{"formula": "MoSeTe", "sg": "No. 186", "xc": "DFT (PBE)", "average electron effective mass [m₀]": 0.49}
{"formula": "SbSI", "sg": "Pnma", "xc": "PBEsol+D3(BJ)", "theoretical max. energy gap near EF [eV]": 1.273, "theoretical energy gap between occupied and unoccupied states [eV]": 1.273, "measured": "optical gap 1.95 eV (paraelectric, 300 K, optical absorption edge)"}
{"formula": "yttrium aluminum silicide (YAl2Si2)", "sg": "No. 164", "case": "(11-20) slab, 10.4 Å film", "xc": "DFT (PBEsol)", "avg. NN distance rNN [Å]": 2.568, "height difference between the highest and lowest nuclei in the film [Å]": 8.687, "closest atom–atom distance [Å]": 2.480}
{"formula": "AlB2-type LuB2", "case": "(11-20) slab, 11.3 Å film", "xc": "DFT (r2SCAN)", "electron work function [eV]": 3.42}
{"formula": "Cu2OSe", "sg": "No. 115", "xc": "MACE-MPA-0 (machine-learned potential)", "C44 [GPa]": 3.43}
{"formula": "Cu-Rh compound CuRh3", "sg": "No. 221", "xc": "DFT (PBEsol)", "mass per unit volume [g/cm3]": 11.79, "avg. NN distance rNN [Å]": 2.647, "cell parameter a [Å]": 3.743, "average distance between Rh and its 12 nearest neighbours [Å]": 2.647, "average distance between Cu and its 12 nearest neighbours [Å]": 2.647}
{"formula": "magnesium mercury telluride (MgHg3Te4)", "sg": "No. 121", "xc": "SevenNet-l3i5 (machine-learned potential)", "ΔEf [eV/atom]": -0.34}
{"formula": "MoGeSi", "sg": "No. 107", "case": "(110) slab, 9.2 Å film", "xc": "DFT (PBE)", "remark": "doubtful: it includes the strain energy of another functional's geometry", "specific surface energy [J/m^2]": 1.89}
{"formula": "hafnium tungsten oxide (HfWO4)", "sg": "No. 123", "case": "(101) slab, 8.7 Å film", "xc": "PET-OMat-S (machine-learned potential)", "specific surface energy [J/m^2]": 1.07}
{"formula": "rock-salt CaTe", "sg": "Fm-3m", "case": "(001) surface, 12.6 Å film", "xc": "PBEsol+D3(BJ)", "ionisation energy [eV]": 4.69}
{"formula": "LiGaO2", "sg": "P4/mmm", "case": "(110) surface, 6.4 Å film", "xc": "HSE06@PBE", "electron affinity (EA) [eV]": 4.93}
{"formula": "Zn-Sn-Bi compound ZnSnBi2", "sg": "No. 160", "case": "neutral missing Sn atom, 28-atom cell", "xc": "DFT (PBE)", "D(E) averaged from about 0.4 eV below to about 0.4 eV above EF [states/eV per atom]": 0.375}
{"formula": "rock salt BaTe", "case": "(110) slab, 17.5 Å film", "xc": "HSE06@PBE", "ionisation energy [eV]": 4.42, "measured": "BaTe (cubic, Fm-3m): ionisation energy 4.8 eV (298 K, photoelectric threshold)"}
{"formula": "gold aluminum oxide (AuAlO2)", "sg": "No. 166", "case": "(11-20) slab, 5.8 Å film", "xc": "DFT (PBE)", "ionisation energy [eV]": 4.69}
{"formula": "WMoS2Te2", "sg": "No. 6", "case": "nanosheet, 1 layer", "xc": "optB88-vdW", "D(E) averaged from about 0.2 eV below to about 0.2 eV above EF [states/eV per atom]": 0.346}
{"formula": "ThB12", "sg": "Fm-3m", "case": "(001) surface, 11.3 Å film", "xc": "PET-OMat-S (machine-learned potential)", "specific surface energy [J/m^2]": 3.05}
{"formula": "Ti-Ga compound Ti2Ga", "case": "(10-10)-oriented film, about 8 Å thick, with Sn for the outermost Ga", "xc": "DFT (PBEsol)", "remark": "doubtful", "net spin moment [μB/atom]": 0.07}
{"formula": "scheelite-type AgReO4", "case": "(001) slab, 11.3 Å film", "xc": "BLYP", "electron affinity (EA) [eV]": 4.98}
{"formula": "zirconium telluride (ZrTe2)", "sg": "No. 164", "xc": "PBE+D3(BJ)", "D(E) averaged from about 0.4 eV below to about 0.4 eV above EF [states/eV per atom]": 0.358}
{"formula": "SrCd2PSb", "sg": "P3m1", "xc": "vdW-DF-cx", "D(E) averaged from about 0.2 eV below to about 0.2 eV above EF [states/eV per atom]": 0.031}
{"formula": "cesium platinum carbide (Cs2PtC2)", "sg": "No. 164", "xc": "PET-MAD-S 1.6 (machine-learned potential)", "V/N [Å³/atom]": 29.0, "measured": "volume 28.71 Å³/atom (diffraction)"}
{"formula": "niobium carbide (NbC)", "case": "(001)-oriented film, about 11 Å thick, with Mo for the outermost Nb", "xc": "DFT (r2SCAN)", "electron work function [eV]": 4.26}
{"formula": "palladium platinum germanide (Pd2Pt4Ge3)", "sg": "No. 38", "case": "(010) slab, 11.6 Å film", "xc": "DFT (PBE)", "D(E) averaged from about 0.2 eV below to about 0.2 eV above EF [states/eV per atom]": 0.311}
{"formula": "SnBiSbS4", "sg": "No. 160", "case": "nanosheet, 2 layers", "xc": "DFT-LDA", "remark": "doubtful", "ionisation energy [eV]": 5.56}